| Formula | Symmetry | Case | Theory | Theoretical bandgap [eV] | expt. |
|---|---|---|---|---|---|
| MgZnC | P-43m | - | r2SCAN0 | 2.62 | - |
| Hg$_3$MgSeSTe$_2$ | Cm, no. 8 | - | B3PW91 | 0.78 | - |
| PtRb$_2$C$_6$N$_6$ | P-31m, no. 162 | on the lattice of K2PtC6N6 | GW (G0W0 from HSE06) | 9.79 | - |
| Na$_4$Cd$_4$P$_2$BiSb | Pm, no. 6 | - | DFT (LDA) | 0.00 | - |
| GaIn$_3$As$_3$P | P4/mmm, no. 123 | +2.4% biaxial strain in the (001) plane | DFT-HSE06 | 0.00 | - |
| AgNaI$_6$ | P-1, no. 2 | +1.5% biaxial strain in the (001) plane | DFT-HSE06 | 0.88 | - |
| WHfN$_2$ | P-6, no. 174 | +1.6% biaxial strain in the (10-10) plane, other dimensions held | DFT-HSE06 | 0.00 | - |
| SnMgPSb | I2$_1$2$_1$2$_1$, no. 24 | - | DFT-HSE06 | 1.08 | - |
| CuCo | Pm-3m, no. 221 | - | SCAN | 0.00 | - |
| CdMgSrSi$_2$ | P4$_2$/mmc, no. 131 | - | TM | 0.00 | - |
| double perovskite WCa$_3$O$_6$ | - | - | DFT-r2SCAN | 3.59 | band gap = 3.6 eV (powder, diffuse reflectance) |
| PbLa$_2$I$_2$ | R-3m, no. 166 | +1% biaxial strain in the (001) plane | evGW0@r2SCAN | 0.74 | - |